Computed values

formula; symmetry; system; functional; remark; result; expt.
Sr2Pb4I11Br; Pm; -; r²SCAN+rVV10; -; theoretical band-gap energy 2.69 eV; -
Sc2Rh4ZnIn; C2/m; -; PET-OMat-S (machine-learned potential); -; average volume per atom 16.0 Å³/atom; -
NbW2Mo8; C2/m; neutral tungsten vacancy, 33-atom cell, from the pure elements; r2SCAN; -; defect formation energy 3.60 eV; -
CoCuSn4(101) surface; P4/mmm; 10.8 Å film; HSE06; doubtful: it includes the strain energy of another functional's geometry; surface energy σ 0.61 J m-2; -
SrAu6Si(10-10) surface; R-3m; 5.8 Å film; r2SCAN; -; surface energy σ 0.75 J m-2; -
Nb2CrRu(110) surface; P4/mmm; 4.4 Å film; mBEEF; -; electron work function 4.39 eV; -
Ti2Pt3; Cmcm; -; PET-MAD-S 1.6 (machine-learned potential); -; B0 171 GPa; -
AgNCO; P21/m; manganese incorporated on the silver sublattice, 1 in 8; vdW-DF-cx; -; "M_tot per cell 4 Bohr magnetons; maximum site-projected spin moment 3.853 Bohr magnetons"; -
Hf2ZrSeTe5; P3m1; yttrium incorporated on the hafnium sublattice (next to 3 Se and 3 Te), 12.5% Y; LDA; -; density of states within about 0.4 eV of the Fermi energy 0.247 states/eV per atom; -
Zn2ZrGe2; Cmcm; -; PBEsol; -; B0 112 GPa; -
Ta2Mo2Si2BC5; Cm; close pair; HSE06; -; density of states within about 0.4 eV of the Fermi energy 0.348 states/eV per atom; -
Y2H2ClI3; P3m1; neutral hydrogen vacancy (site 1 of 2), 32-atom cell; HSE06+D3; -; "average outward displacement of the defect's nearest neighbors 0.052 Å; maximum host-atom displacement 0.064 Å"; -
Zr6AlCrO2; Amm2; -; r2SCAN; -; "density 6.480 g/cc; ⟨dNN⟩ 2.395 Å; lattice parameter a 8.830 Å; cell length b 3.351 Å; lattice parameter c 11.40 Å; mean separation ⟨d⟩ between aluminum and its 8 closest neighbors 2.876 Å"; -
monoclinic NiWO4; -; copper incorporated on the nickel sublattice, 1 in 4; PBEsol+DMFT; -; "largest long-lived d-shell local moment in the paramagnetic state 1.804 Bohr magnetons; instantaneous d-shell moment (maximum over sites) 1.863 Bohr magnetons"; -
Ca2PF; Pmmn; -; HSE06; doubtful: it includes the strain energy of another functional's geometry; ΔHf -2.28 eV/atom; -
Sc2ZnAl(110) surface; P4/mmm; 9.3 Å film; mBEEF; -; electron work function 3.87 eV; -
shcherbinaite (V2O5); -; -; LDA; doubtful: it includes the strain energy of another functional's geometry; ΔHf -2.52 eV/atom; formation enthalpy = -1550 kJ/mol (298 K, Kubaschewski thermochemical tables)
NiPSe3; C2/m; silicon incorporated on the phosphorus sublattice, 1 in 6; PBEsol+DMFT; not the ground state; "largest long-lived d-shell local moment in the paramagnetic state 1.656 Bohr magnetons; instantaneous d-shell moment (maximum over sites) 1.787 Bohr magnetons"; -
Ba3Ti3PO8; Cm; close pair; PBEsol; doubtful; pair association energy (negative favors association) -3.537 eV; -
Nb2GaC MAX phase; P63/mmc; -; PBEsol; -; density of states within about 0.4 eV of the Fermi energy 0.393 states/eV per atom; -
LaZnPO; P4/nmm; (101) surface, 10.9 Å film; PBEsol; -; surface energy σ 0.89 J m-2; -
orthorhombic Cu2ZnSiS4; -; iodine incorporated on the sulfur sublattice (site 1 of 3), 3.12% I; HSE06; -; "lattice parameter a 7.369 Å; cell length b 6.555 Å; lattice parameter c 6.182 Å; mean dopant–neighbour distance over the 4 closest atoms 2.686 Å; atomic volume change ΔΩ/Ω0 1.854 %"; -
MgNi2In; P4/mmm; neutral magnesium on the nickel site, 32-atom cell; HSE06; -; density of states within about 0.4 eV of the Fermi energy 0.361 states/eV per atom; -
Sr2Au6Zn3; R-3c; neutral oxygen interstitial defect, 44-atom cell, from the pure elements; vdW-DF-C09; doubtful: it includes the strain energy of another functional's geometry; defect formation energy -2.02 eV; -
Pd4Ni5(100) surface; I4/mmm; 7.8 Å film; PBEsol; -; "density of states within about 0.2 eV of the Fermi energy 1.636 states/eV per atom; degree of spin polarisation around EF -73.46 %; maximum site-projected spin moment 0.884 Bohr magnetons"; -
Hf6TiC4N3; R3m; H substituting for N (site 3 of 3), 1 in 12; PBEsol; -; density of states within about 0.4 eV of the Fermi energy 0.235 states/eV per atom; -
zincblende BeTe; -; phosphorus incorporated on the tellurium sublattice, 1 in 27; r2SCAN; -; "lattice parameter a 5.630 Å; mean dopant–neighbour distance over the 4 closest atoms 2.160 Å; atomic volume change ΔΩ/Ω0 -1.474 %"; -
MgZrNi2Bi2; I-42d; (110) surface, 4.4 Å film; r²SCAN+rVV10; -; surface energy σ 1.30 J m-2; -
ordered In0.5Al0.5Sb; R3m; zinc incorporated on the aluminum sublattice (site 2 of 2), 1 in 8; r2SCAN; -; "lattice parameter a 4.482 Å; lattice parameter c 44.26 Å; mean dopant–neighbour distance over the 4 closest atoms 2.662 Å; atomic volume change ΔΩ/Ω0 -0.486 %"; -
ordered Ta0.8Nb0.2W; Cmmm; -; HSE06; -; theoretical band-gap energy 0.00 eV; -
La2CoZnBi; P4/mmm; magnesium incorporated on the zinc sublattice, 1 in 6; HSE06; doubtful: the cells may differ in a second way, such as a distortion that only some of them made, so their differences needn't come from the stated change; substitution energy -0.08 eV; -
Hf2NbIr9; P-3m1; -; PBEsol; -; average volume per atom 14.9 Å³/atom; -